Calculated properties

r2SCAN+rVV10 predicts that GaInTe$_2$ (P4/mmm, No. 123) (remark: doubtful) has a density of states within about 0.2 eV of the Fermi level of 0.433 states/eV per atom and a mean Fermi velocity of 8.040 10⁵ m/s. SevenNet-l3i5 (machine-learned potential) predicts that rock-salt HfN (Fm-3m) (+1% uniaxial strain along [001]) has an energy relative to the unstrained cell of 1.484 meV/atom and a uniaxial stress, positive in tension of 4.020 GPa. DFT (r2SCAN) predicts that Li (Im-3m) (-1.5% biaxial strain in the (001) plane) has a volume of 20.9 Å³/atom. Measurements on unstrained Li (Im-3m) find a volume of 21.61 Å³/atom (293 K, diffraction). PET-OMat-S (machine-learned potential) gives ZrHfC2 (P4/mmm) (on the lattice of ZrTaC2) a bulk modulus of 285 GPa. DFT (PBE) predicts that NaCl-type LiBr has a theoretical band gap of 4.91 eV. As measured, LiBr (Fm-3m) has a band gap of 7.9 eV. DFT (LDA) predicts that rock-salt SrSe (Fm$\bar{3}$m, No. 225) has a mean electron mass of 0.37 m_e. DFT (PBEsol) predicts that Ga$_2$NP (P3m1, No. 156) (fixed Al$_2$NP cell) has a mean distance to the nearest neighbour of 2.042 Å and a mean distance from the Ga site to its first shell of neighbours of 2.032 Å. DFT (PBE) predicts that SiPt (Pmma, No. 51) has a density of states within about 0.2 eV of the Fermi level of 0.361 states/eV per atom. DFT (PBEsol) predicts that Zn$_2$CdTe$_3$ (I$\bar{4}$m2, No. 119) has a density of 5.787 g/cm³, a mean distance to the nearest neighbour of 2.664 Å, a lattice constant a of 4.380 Å, a lattice constant c of 18.72 Å and a mean distance from the Cd site to its 4 nearest neighbours of 2.790 Å. DFT (PBEsol) predicts that ScInN2 (R3m) (at 2.5 GPa) (remark: without LO-TO splitting) has a top optical phonon of 600 cm-1. RPBE gives NiAs-type NiSe a volume of 15.9 Å³/atom. Measurements on it find a volume of 15.51 Å³/atom (diffraction). DFT (r2SCAN) predicts that Ga$_2$V (P6/mmm, No. 191) has a density of states within about 0.2 eV of the Fermi level of 0.684 states/eV per atom, a mean Fermi velocity of 2.868 10⁵ m/s, a Drude plasma energy (mean over directions) of 3.753 eV, a Drude plasma energy (in the basal plane) of 3.407 eV, a Drude plasma energy (along c) of 4.362 eV and a resistivity times mean free path, ρλ (mean over directions) of 13.25 10⁻¹⁶ Ω m². DFT (PBEsol) gives ZnMgO$_2$ (R$\bar{3}$m, No. 166) (under biaxial strain of +1.5% in the (0001) plane) a lattice constant a of 3.051 Å, a lattice constant c of 14.48 Å, a density of 5.192 g/cm³, a mean distance to the nearest neighbour of 2.127 Å, a shortest distance from O to its first shell of neighbours of 2.119 Å and a longest distance from O to its first shell of neighbours of 2.152 Å. SevenNet-0 (machine-learned potential) gives AlB$_2$N$_2$P (I$\bar{4}$m2, No. 119) (remark: doubtful: it relaxed to a cell whose proportions differ from the given one's by over 8%) a bulk modulus of 194 GPa. DFT (PBEsol) predicts that L12 ZrAl3 (Pm-3m) has a density of 4.232 g/cm³, a mean distance to the nearest neighbour of 2.880 Å, a lattice constant a of 4.073 Å and a mean distance from the Al site to its 12 nearest neighbours of 2.880 Å. As measured, it has a = 4.073 Å (L1_2). As measured, ZrAl3 (tetragonal, I4/mmm) has a density of 4.1 g/cm³. DFT (PBEsol) gives NbTi$_2$C$_2$N (I4mm, No. 107) a volume of 10.1 Å³/atom. LDA (VWN) predicts that cubic BaF$_2$ (Fm$\bar{3}$m, No. 225) (external pressure of 10 GPa) (remark: doubtful) has a hole mass (harmonic mean over directions) of 2.845 m_e. DFT (PBEsol) predicts that NbSiAs (P4/nmm, No. 129) ((001) plane strained biaxially by +2%, remaining dimensions unchanged) has a mean distance to the nearest neighbour of 2.631 Å, a shortest distance from As to its first shell of neighbours of 2.711 Å and a longest distance from As to its first shell of neighbours of 3.082 Å. DFT (PBEsol) predicts that PdSe (P6$_3$/mmc, No. 194) has a density of 8.629 g/cm³, a mean distance to the nearest neighbour of 2.619 Å, a lattice constant a of 3.822 Å, a lattice constant c of 5.639 Å and a mean distance from the Se site to its 6 nearest neighbours of 2.619 Å. Experimentally, PdSe (P42/m) has a density of 7.8 g/cm³. DFT (PBE) predicts that delta′-NbN has a density of states within about 0.2 eV of the Fermi level of 0.207 states/eV per atom and a mean Fermi velocity of 4.556 10⁵ m/s. PET-OMAD-S (machine-learned potential) gives NbRe2 (P-3m1) an elastic constant C44 of 85.36 GPa, a Poisson's ratio (Hill average) of 0.360, a longitudinal speed of sound in a polycrystal of 4.966 km/s, a transverse speed of sound in a polycrystal of 2.321 km/s and an elastic Debye temperature of 312.3 K. optB88-vdW gives SnAg$_2$Y (Fm$\bar{3}$m, No. 225) a volume of 22.1 Å³/atom. DFT (PBEsol) gives Zn$_2$SSe (P$\bar{4}$m2, No. 115) (under biaxial strain of -1% in the (001) plane) a strain normal to the (001) plane of 1.199 %. DFT (LDA) gives Cu$_2$SrSe$_2$ (I4/mmm, No. 139) a shear modulus (Hill average) of 25.45 GPa, a Young's modulus (Hill average) of 68.66 GPa, an elastic constant C11 of 139.9 GPa, an elastic constant C12 of 30.71 GPa and an elastic constant C13 of 53.20 GPa. rev-vdW-DF2 predicts that AlCuAg$_2$ (P3m1, No. 156) has a density of states within about 0.2 eV of the Fermi level of 0.284 states/eV per atom and a mean Fermi velocity of 8.819 10⁵ m/s. optB88-vdW gives V$_2$W (Fd$\bar{3}$m, No. 227) a density of states within about 0.2 eV of the Fermi level of 0.564 states/eV per atom. DFT (PBEsol) predicts that NaInSe2 (R-3m) (-2.4% biaxial strain in the (0001) plane) has a lattice constant a of 3.874 Å, a lattice constant c of 21.22 Å, a density of 5.342 g/cm³, a mean distance to the nearest neighbour of 2.795 Å, a shortest distance from Na to its first shell of neighbours of 2.977 Å and a longest distance from Na to its first shell of neighbours of 2.977 Å. Measurements on unstrained NaInSe2 (R-3m) find a = 3.972, c = 20.89 Å (powder, X-ray diffraction). PBE+D3(BJ) gives HgZnSe$_2$ (P3m1, No. 156) an energy of formation of -0.38 eV/atom. DFT (PBEsol) gives cubic AlAs (external pressure of 4 GPa) a theoretical band gap of 1.24 eV. Experiment gives AlAs (cubic, F-43m) at ambient pressure a band gap of 2.16 eV (indirect). WC predicts that zinc-blende ZnSe (F$\bar{4}$3m, No. 216) has a hole mass (harmonic mean over directions) of 0.214 m_e. Experimentally, it has a hole mass of 0.6 m_e (zincblende, 300 K). DFT (PBEsol) gives CuZn (Pmma, No. 51) a density of 8.699 g/cm³, a mean distance to the nearest neighbour of 2.527 Å, a lattice constant a of 4.201 Å, a lattice constant b of 2.720 Å, a lattice constant c of 4.308 Å and a mean distance from the Zn site to its 12 nearest neighbours of 2.602 Å. When CuZn (zhanghengite, Pm-3m) is measured, the density is 8.32 g/cm³ (calculated from X-ray cell). DFT (PBEsol) predicts that AlSc$_3$N$_4$ (I4/mmm, No. 139) ((001) plane strained biaxially by +1%, remaining dimensions unchanged) has a mean distance to the nearest neighbour of 2.148 Å, a shortest distance from N to its first shell of neighbours of 2.089 Å and a longest distance from N to its first shell of neighbours of 2.258 Å.